Calculated properties

In2GaAlO6 in P-6m2, -0.75% biaxial strain parallel to (0001) by MACE-MPA-0 (machine-learned potential) => volume 11.5 Å³/atom
CO2 in P42/mnm, at 4 GPa by MACE-MPA-0 (machine-learned potential) => volume 8.9 Å³/atom; vs observed: CO2 (Pa-3) at ambient pressure: volume 14.82 Å³/atom (150 K, diffraction)
CdI2, sheet by HSE06 => calculated smallest direct gap 3.752 eV
L12-ordered CuPt3, applied [110]–[001] shear of +1.2% by PBEsol => calculated band gap 0.00 eV
Na5LiSe6 in P-62m, at 4.5 GPa by PBEsol (remark: doubtful: the k-mesh, or the interpolation on it, may be too coarse) => density of states within about 0.4 eV of the Fermi level 0.309 states/eV per atom
magnesium hafnate in P4mm by r2SCAN (remark: doubtful) => lattice constant c 4.383 Å
RuNi in P4/nmm by PET-OMat-S (machine-learned potential) => volume 12.4 Å³/atom
wittichenite (Cu3BiS3), -3.6% biaxial strain parallel to (100) by PBE => lattice constant a 7.134 Å, lattice constant b 7.443 Å, lattice constant c 10.03 Å, density 6.183 g/cm³, mean distance to the nearest neighbour 2.297 Å, shortest distance from S to its first shell of neighbours 2.217 Å; vs observed: Cu3BiS3 (P212121): a = 6.706 Å (300 K, powder XRD, on the paper's own axes); unstrained Cu3BiS3 (wittichenite, P212121): density 6.19 g/cm³